| Crystal | Space group | Method | Volume [Å³ per atom] | experiment |
|---|---|---|---|---|
| Hf2Nb4Pt | #139 | r²SCAN | 18.5 | - |
| Au4TlPbSb2 | #6 | PBEsol | 24.3 | - |
| Nb3Te2 | #139 | r2SCAN+rVV10 | 22.6 | - |
| CaBN | #62 | r²SCAN | 14.3 | - |
| LiTiAl6 | #225 | r²SCAN | 15.6 | - |
| antifluorite dirubidium telluride | #225 | r2SCAN+rVV10 | 50.7 | - |
| BaOsO3 | Pm-3m | r²SCAN | 13.1 | - |
| Lu2RuS | #166 | r²SCAN | 20.1 | - |
| K2NiC2 | P-3m1 | r2SCAN+rVV10 | 21.8 | - |
| thallium monoselenide | #221 | r²SCAN | 25.8 | TlSe (I4/mcm): volume 28.02 Å³/atom (diffraction) |
| Sc2PtGa3 | #156 | r²SCAN | 17.9 | - |
| LuMgPd2 | #225 | PBEsol | 17.7 | - |
| ScZr2MoAg2 | #123 | r²SCAN | 19.6 | - |
| Y2SbO2 | #164 | r2SCAN+rVV10 | 18.8 | - |
| CaMg7B2 | #156 | r²SCAN | 19.7 | - |
| ordered Sn0.5Ge0.5Te | #166 | HSE06+D3 | 27.7 | - |
| Li4AgH3 | #156 | vdW-DF3-opt2 | 10.1 | - |
| Mg3Co4Si4 | #217 | PBEsol | 14.5 | - |
| YCCl | #12 | PBE | 22.1 | - |
| ordered Rb0.5K0.5Au | #225 | r2SCAN+rVV10 | 30.9 | - |
| zirconium(III) chloride | #193 | rev-vdW-DF2 | 26.4 | ZrCl3 (C2/m): volume 40.84 Å³/atom (diffraction) |
| Ba2PbBrF5 | P4mm | r2SCAN+rVV10 | 20.0 | - |
| LaBeI | P-3m1 | PBE | 32.4 | - |
| SrAg2Bi2 | #129 | PBE | 29.1 | - |
| AgAlI4 | I41/a | r2SCAN+rVV10 | 38.0 | - |
| ScCuSi | #139 | r²SCAN | 15.8 | - |
| BaPt3P | #99 | r²SCAN | 19.5 | - |
| V2Re2RuSi | Cmmm | PBEsol | 13.2 | - |
| CsPoF5 | #99 | r²SCAN | 23.9 | - |
| magnesium molybdate | #141 | r²SCAN | 12.5 | MgMoO4 (C2/m): volume 13.23 Å³/atom (293 K, diffraction) |
| aluminium thiophosphate | #112 | r²SCAN | 21.9 | AlPS4 (P222): volume 23.99 Å³/atom (diffraction) |
| Be2Nb2O5 | #160 | r²SCAN | 10.2 | - |